r²SCAN+rVV10 gives the (001) face of monoclinic Na4O(SO4) (space group P2_1, #4) a semilocal ionisation energy of 3.49 eV and a semilocal electron affinity of 0.68 eV.
r2SCAN gives monoclinic NaU2Hf4P7 (space group C2/m, #12) (remark: the magnetic order is undecided) a net moment of 0.11 μB per atom.
r²SCAN+rVV10 predicts that Ti4V4Re2O25 (space group P-1) has an energy of formation of -2.53 eV per atom.
r2SCAN predicts that rhombohedral Ni3Ga3Al (space group R3m, #160) has a density of 7.51 g/cm³, an energy above competing phases of 50 meV/atom, a cohesive energy of 4.17 eV/atom and a states at Fermi level of 0.44 per eV per atom.
HSE06 gives orthorhombic YOF (space group Pnma, #62) a calculated least direct gap of 7.12 eV and a calculated band gap with spin-orbit coupling of 7.06 eV. Experiment gives YOF (R-3m) a band gap of 7.2 eV (powder).
r²SCAN+rVV10 gives the monoclinic GeSi17C18 (010) surface (space group Pm, #6) a semilocal electron affinity of 3.40 eV and a semilocal ionisation energy of 5.93 eV.
RPBE predicts that the monoclinic Er3Ru2GaGe2 (100) surface (space group C2/m, #12) has an adsorption energy of whole N2 in RPBE of -0.57 eV.
r2SCAN gives orthorhombic ZnBeSe2 (space group Pmc2_1, #26) a volume of 19.9 Å³ per atom.